Task: estimate the GGA-PBEsol result for B2 ScRu (Pm-3m) (uniaxial strain ∥ [110]: +3%).
Answer: volume 16 Å³ per atom
Experiment gives unstrained ScRu (Pm-3m) a volume of 16.43 Å³/atom (diffraction).

Q: What does PET-OMat-S (machine-learned potential) give for ordered Na0.5Li0.5Se (P63/mmc)?
A: The volume is 23 Å³ per atom.

Q: What does GGA-PBE give for ordered MgS0.8Se0.2 (R3m)?
A: The volume is 24 Å³ per atom.

Q: What does GFN1-xTB (tight binding) give for TaTi3S8 (P-3m1) (remark: doubtful: it relaxed to a cell whose proportions differ from the given one's by over 8%)?
A: The volume is 17 Å³ per atom.

Q: What does GGA-PBE give for ZnAl (Cm) (ε_biax = -1% in the (001) plane)?
A: The volume is 16 Å³ per atom.

Q: What does r²SCAN give for Au3CuSn4 (P2/m) (-1.6% biaxial strain in the (010) plane)?
A: The volume is 22 Å³ per atom.

Task: estimate the GGA-PBEsol result for Ni (Fm-3m).
Answer: volume 10 Å³ per atom
In the lab, it shows a volume of 10.94 Å³/atom (diffraction).

Q: What does SevenNet-0 (machine-learned potential) give for CsCl-type CuZr?
A: The volume is 18 Å³ per atom.

Q: What does Vashishta (force field) give for orthorhombic tridymite (silica) (C2221)?
A: The volume is 14 Å³ per atom.
In the lab, SiO2 (C2221) shows a volume of 15.08 Å³/atom (diffraction).

Q: What does PBE+D3(BJ) give for ordered Ta0.5Nb0.5OS (Cm) (ε_biax = +2.4% in the (100) plane)?
A: The volume is 16 Å³ per atom.

Q: What does SevenNet-0 (machine-learned potential) give for YReRu2Si2 (Cmmm)?
A: The volume is 16 Å³ per atom.

Q: What does r²SCAN give for Hf2TiO6 (P-3m1) (P = 15 GPa)?
A: The volume is 10 Å³ per atom.

Task: estimate the PET-OMAD-S (machine-learned potential) result for CsCl-type ruthenium aluminide (uniaxial strain ∥ [111]: +1%).
Answer: volume 13 Å³ per atom
Measurements on unstrained RuAl (Pm-3m) find a volume of 13.39 Å³/atom (diffraction).

Q: What does PET-OMAD-S (machine-learned potential) give for YInAlAs3 (I4mm)?
A: The volume is 22 Å³ per atom.

Q: What does GGA-PBE give for Pt2Si3 (P63/mmc) (ε_biax = +1.6% in the (0001) plane)?
A: The volume is 17 Å³ per atom.

Task: estimate the PET-OMat-S (machine-learned potential) result for PtCo3SiS2 (R-3m) (P = 15 GPa).
Answer: volume 12 Å³ per atom

Task: estimate the GGA-PBE result for cubic perovskite strontium zirconate.
Answer: volume 14 Å³ per atom
Experimentally, SrZrO3 (Pnma) has a volume of 13.79 Å³/atom (diffraction).

Q: What does GGA-PBEsol give for MnP (manganese phosphide) (P63/mmc) (remark: not the ground state)?
A: The volume is 12 Å³ per atom.
In the lab, MnP (Pnma) shows a volume of 12.34 Å³/atom (diffraction).

Task: estimate the PET-OMat-S (machine-learned potential) result for ordered Sn0.5Si1.5GeC (Cmm2) (P = 5 GPa).
Answer: volume 16 Å³ per atom

Q: What does WC give for ordered Cd0.5Zn0.5Se0.5Te0.5 (P3m1)?
A: The volume is 29 Å³ per atom.

Task: estimate the GGA-PBE result for LaNbO4 (lanthanum niobate) (P-4m2).
Answer: volume 13 Å³ per atom
Experimentally, LaNbO4 (C2/c) has a volume of 13.95 Å³/atom (diffraction).

Task: estimate the GGA-PBEsol result for ordered LaNiGa1.5Al0.5 (Amm2).
Answer: volume 19 Å³ per atom

Q: What does WC give for In4P2NSb (R3m)?
A: The volume is 25 Å³ per atom.

Task: estimate the MACE-MPA-0 (machine-learned potential) result for ordered Mg0.875Zn0.125O (Cmmm).
Answer: volume 10 Å³ per atom

Q: What does GGA-PBE give for ZrGeSiO6 (P2) (P = 10 GPa)?
A: The volume is 17 Å³ per atom.

Q: What does r2SCAN+rVV10 give for AlB2N3 (C2/m) (P = 1 GPa)?
A: The volume is 10 Å³ per atom.

Q: What does GGA-PBE give for Mn4Fe2B (Fd-3m)?
A: The volume is 11 Å³ per atom.

Task: estimate the SevenNet-0+D3(BJ) (machine-learned potential) result for ordered HfS1.2Se0.8 (Cm).
Answer: volume 22 Å³ per atom

Q: What does rSCAN give for ordered Sn0.4Si0.1Ge0.5 (R3m)?
A: The volume is 27 Å³ per atom.

Q: What does PET-MAD-S 1.6 (machine-learned potential) give for GeSb2SeTe3 (Imm2) (P = 3 GPa)?
A: The volume is 29 Å³ per atom.

Task: estimate the SevenNet-l3i5 (machine-learned potential) result for ordered In0.5Al0.5 (R-3m) (P = 2 GPa).
Answer: volume 21 Å³ per atom

Task: estimate the GGA-PBE result for CaMgGe (F-43m) (ε_biax = -3% in the (111) plane).
Answer: volume 25 Å³ per atom